With GFN1-xTB (tight binding), we obtain for 3R-molybdenum(IV) selenide (-1% biaxial strain parallel to (0001)) (remark: doubtful: it relaxed to a cell whose proportions differ from the given one's by over 8%) a total energy per atom referenced to zero strain of 1.958 meV per atom and an avg. in-plane stress (+ = tension) of -1.591 GPa. Measurements on Sb2Te3 (R-3m) find a formation enthalpy of -0.117 eV/atom (rhombohedral, 298 K). With r2SCAN+D3(BJ), we obtain for antimony tritelluride (Sb2Te3) in No. 166 a formation energy per atom of -0.13 eV atom⁻¹. Calculations on tantalum(V) oxide (Ta2O5) in No. 65 (uniaxially strained by -1% along [010]) with CHGNet 0.3.0 (machine-learned potential) yield a lowest Γ-point phonon frequency excluding acoustic modes (imaginary reported as negative) of -57.66 cm⁻¹. Calculations on Ba2MgBr6 in No. 164 with PW91 (remark: doubtful: it includes the strain energy of another functional's geometry) yield a formation energy per atom of -2.00 eV atom⁻¹. Calculations on GeSi3O8 in No. 5 (-2% biaxial strain parallel to (001)) with PBE+D3(BJ) yield a hole effective mass mh* harmonically averaged over directions of 2.485 m₀. Calculations on NdAuAl4Ge2 in No. 166 ((10-10) in-plane biaxial strain of +2%, no out-of-plane cell relaxation) with PET-OMat-S (machine-learned potential) yield a total energy per atom referenced to zero strain of 8.624 meV per atom and an avg. in-plane stress (+ = tension) of 3.211 GPa. With rev-vdW-DF2, we obtain for WMo3S3Te5 in No. 6 (+0.8% biaxial strain parallel to (001)) a distance from Mo to its farthest first-shell neighbor of 2.751 Å and an out-of-plane strain ε⊥ for the (001) orientation of -0.422 %. Calculations on MgZnSi2O6 in No. 146 (uniaxially strained by -3.6% along [11-20]) with rigid-ion Morse (force field) yield a total energy per atom referenced to zero strain of 8.534 meV per atom and a uniaxial stress (tension positive) of -8.339 GPa. Calculations on LaYGa2O6 in No. 123 (6 GPa) with GGA-PBEsol yield a change in cell volume of -2.811 %. Calculations on CdMnSe2 in No. 8 (uniaxially strained by +1.5% along [001]) with PBE0 yield a net magnetic moment μ of 0.00 μ_B/atom. With GGA-PBE, we obtain for MgCdSn2O6 in No. 146 (uniaxially strained by +4.5% along [0001]) a hole effective mass mh* harmonically averaged over directions of 2.246 m₀. Calculations on Sb2Os2O7 in No. 227 with HSE yield a computed min. direct gap of 0.459 eV. Calculations on Ga4As3P in No. 8 (-2% biaxial strain parallel to (001)) with LDA yield a volume of 21.0 Å³ per atom. Calculations on LaLuTaNbO8 in No. 3 (-2% biaxial strain parallel to (010)) with MACE-MPA-0 (machine-learned potential) yield a total energy per atom referenced to zero strain of 9.516 meV per atom and an avg. in-plane stress (+ = tension) of -5.837 GPa. Calculations on Pb3C2Ge in No. 186 with TPSS yield a near-Fermi-level density of states (DOS, window half-width ≈ 0.4 eV) of 0.306 states/eV per atom. With GGA-PBE, we obtain for Nb2AsP in No. 44 (strained +4.5% in shear between [010] and [100]) (remark: doubtful) a near-Fermi-level density of states (DOS, window half-width ≈ 0.2 eV) of 0.174 states/eV per atom and an average band velocity magnitude at EF of 3.029 10⁵ m/s. With PW91, we obtain for Sn3Si4C5Ge2 in Cm (-2.4% biaxial strain in the (001) plane) a computed band gap of 0.00 eV. Calculations on Cs2SnPbCl3Br3 in No. 6 (3 GPa) with GGA-PBE yield a hole effective mass mh* harmonically averaged over directions of 0.173 m₀. Calculations on ZnIn4GeN6 in No. 8 with GGA-PBE yield a mean bond length between the Ge site and its 4 nearest neighbours of 1.904 Å. With PET-OMAD-S (machine-learned potential), we obtain for Hg2Cd2S3Se in No. 156 a bulk modulus B0 of 56 GPa. With PET-OMat-S (machine-learned potential), we obtain for Li5SbO5 in No. 12 (uniaxially strained by -3% along [001]) a total energy per atom referenced to zero strain of 5.711 meV per atom and a uniaxial stress (tension positive) of -6.258 GPa. Calculations on Sr2Pd2Zn in No. 15 with rev-vdW-DF2 yield a near-Fermi-level density of states (DOS, window half-width ≈ 0.2 eV) of 0.432 states/eV per atom. When BiFeO3 (R3c) is measured, the volume is 12.40 Å³/atom (10 K, diffraction). With rev-vdW-DF2, we obtain for BFO (BiFeO3) in No. 99 a volume of 13.1 Å³ per atom. Measurements on BN (P63/mmc) at ambient pressure find a volume of 9.04 Å³/atom (diffraction). With r2SCAN+rVV10, we obtain for hexagonal boron nitride (1.5 GPa) a volume of 8.6 Å³ per atom. Calculations on TiSnO4 in No. 30 with LDA yield an electron effective mass m* of 1.18 m₀. With HSEsol, we obtain for a 2D sheet of ZrSSe (in the PtSSe lattice) a computed band gap of 0.97 eV. With GGA-PBE, we obtain for Si3C2Ge in P3m1 a near-Fermi-level density of states (DOS, window half-width ≈ 0.4 eV) of 0.172 states/eV per atom. Calculations on YScInN3 in Cm (+3% shear strain between [001] and [010]) with GGA-PBEsol yield an electron effective mass m* of 0.36 m₀. Calculations on Sr2ZrHfO6 in No. 225 with MACE-MPA-0 (machine-learned potential) yield a volume of 14.5 Å³ per atom. Calculations on MnZn in No. 221 with PET-OMat-S (machine-learned potential) yield a Voigt–Reuss–Hill shear modulus of 30.19 GPa, an aggregate Young's modulus Y (VRH) of 81.06 GPa, a C11 of 86.92 GPa, a C12 of 85.07 GPa, a C44 of 96.22 GPa and a VRH Poisson's ratio of 0.342. Calculations on LiInCl4 in No. 166 (6 GPa) with GGA-PBEsol yield a change in cell volume of -13.43 %. With LDA, we obtain for Al4P2AsSb in No. 25 (8 GPa) a volume of 20.6 Å³ per atom.